Calculated properties

Within PBE+D3(BJ), ordered WS1.5Te0.5 (space group Pmc2_1) (-1.2% uniaxial strain along [100]) is found to have a static dielectric constant of 13.4.
Al2PAs (space group R3m) was studied in DFT (PBE), where its static dielectric constant equals 11.0.
Within DFT (PBEsol), cubic SrTiO3 (space group Pm-3m) (at 10 GPa) is found to have a static dielectric constant of 177.6. In the lab, SrTiO3 (Pm-3m) at ambient pressure shows a static permittivity of 300 (microwave).
Within DFT (PBE), B1 NaBr is found to have a static dielectric constant of 7.0. Experimentally, it has a static permittivity of 6.4.
Within DFT (PBEsol), LiC (lithium carbide) (space group Immm) (+3% biaxial strain in the (010) plane) is found to have a static dielectric constant of 6.6.
Cd3ZnS4 (space group P-43m) (at 6 GPa) was studied in DFT-LDA, where its static dielectric constant equals 8.8.
Within DFT-LDA, Cs2IBr (space group Fm-3m) (+1.6% biaxial strain in the (001) plane) is found to have a static dielectric constant of 8.0.
CaH12O6Br2 (space group P321) (+0.5% uniaxial strain along [0001]) was studied in DFT (PBEsol), where its static dielectric constant equals 7.8.
GaAl3N4 (space group P3m1) (+1.6% uniaxial strain along [0001]) was studied in DFT (PBEsol), where its static dielectric constant equals 9.1.
Within DFT (PBE), ordered Ge0.5Si0.5O2 (space group Cmmm) (at 6 GPa) is found to have a static dielectric constant of 12.3.
Within DFT (PBE), TiSi2C3 (space group I-4m2) (+1% biaxial strain in the (001) plane) (remark: doubtful) is found to have a static dielectric constant of 16.3.
Within DFT (PBEsol), BaHF (space group F-43m) (on the lattice of SrHF) is found to have a static dielectric constant of 6.8.
Within DFT (PBEsol), ordered Sn0.25Ge0.5Si0.25O2 (space group Cmmm) (-0.5% uniaxial strain along [100]) is found to have a static dielectric constant of 14.6.
Within r²SCAN+D3(BJ)-ATM, C (space group Fd-3m) (+3% biaxial strain in the (001) plane, other dimensions held) is found to have a static dielectric constant of 5.9. Measurements on unstrained C (diamond, Fd-3m) find a static permittivity of 5.5.
Within DFT (PBE), AlBN2 (space group P3m1) (-3% biaxial strain in the (0001) plane) is found to have a static dielectric constant of 9.1.
Mg2HgSeTe2 (space group I-4m2) was studied in DFT (PBEsol) (remark: doubtful), where its static dielectric constant equals 12.3.
alpha-PbO2-type SnO2 was studied in DFT (PBEsol) (remark: doubtful), where its static dielectric constant equals 12.9. As measured, SnO2 (cassiterite, P42/mnm) has a static permittivity of 14 (natural mineral, dielectric-liquid separation method).
GeSiN2O (space group Cc) (+1% uniaxial strain along [010]) was studied in DFT (PBEsol), where its static dielectric constant equals 6.8.
2H-WSe2 (+4.5% biaxial strain in the (0001) plane, other dimensions held) was studied in PBE+D3(BJ) (remark: doubtful), where its static dielectric constant equals 13.5. When unstrained WSe2 (P63/mmc) is measured, the static permittivity is 16 (in the basal plane).
ordered ZnS0.25Se0.5Te0.25 (space group Amm2) was studied in DFT-LDA (remark: doubtful), where its static dielectric constant equals 10.7.
Within DFT (PBEsol), Al4AsSb3 (space group I-42m) (+2.4% biaxial strain in the (001) plane) (remark: doubtful) is found to have a static dielectric constant of 13.5.
Within DFT (PBE), B1 ZnO is found to have a static dielectric constant of 30.3. Experimentally, ZnO (P63mc) has a static permittivity of 8.8 (298 K).
Within DFT (PBEsol), ScGa2AlO6 (scandium gallium aluminum oxide) (space group R3) is found to have a static dielectric constant of 15.4.
Within DFT (PBEsol), huanzalaite (MgWO4) (-0.8% biaxial strain in the (100) plane) is found to have a static dielectric constant of 13.3. Experimentally, unstrained MgWO4 (P2/c) has a static permittivity of 18 (298 K, component eps11, 5-500 kHz).
ordered Hf0.5Zr0.5O2 (space group Cmmm) (-1% biaxial strain in the (001) plane) was studied in DFT (PBEsol), where its static dielectric constant equals 29.7. Measurements on Hf0.5Zr0.5O2 (ferroelectric orthorhombic, Pca21) find a static permittivity of 40 (film, 10 nm, C-V measurement).
Within DFT (PBE), AgBr (space group F-43m) (+1% biaxial strain in the (001) plane) (remark: doubtful) is found to have a static dielectric constant of 7.6. In the lab, unstrained AgBr (Fm-3m) shows a static permittivity of 12.2 (298 K, at 1 MHz).
ScAl2N3 (scandium aluminum nitride) (space group Cmc2_1) was studied in DFT (PBE), where its static dielectric constant equals 11.8.
ZrO2 (zirconium oxide) (space group P4_2/nmc) was studied in DFT (PBE), where its static dielectric constant equals 91.3. Measurements on it find a static permittivity of 26 (tetragonal, ceramic, 298 K, at 100 kHz).
ordered CdS0.75Se0.25 (space group P3m1) (-1.5% biaxial strain in the (0001) plane, other dimensions held) was studied in DFT (PBE) (remark: doubtful), where its static dielectric constant equals 10.0.
Within PBE+D3(BJ), tetragonal BiOCl (space group P4/nmm) (at 6 GPa) is found to have a static dielectric constant of 27.5.
Within r²SCAN+D3(BJ), Sc2InN3 (space group P-3m1) (+3% biaxial strain in the (0001) plane, other dimensions held) is found to have a static dielectric constant of 56.5.
Within DFT (PBEsol), ordered Cd0.25Zn0.75S0.25Se0.75 (space group R3m) (remark: doubtful) is found to have a static dielectric constant of 10.4.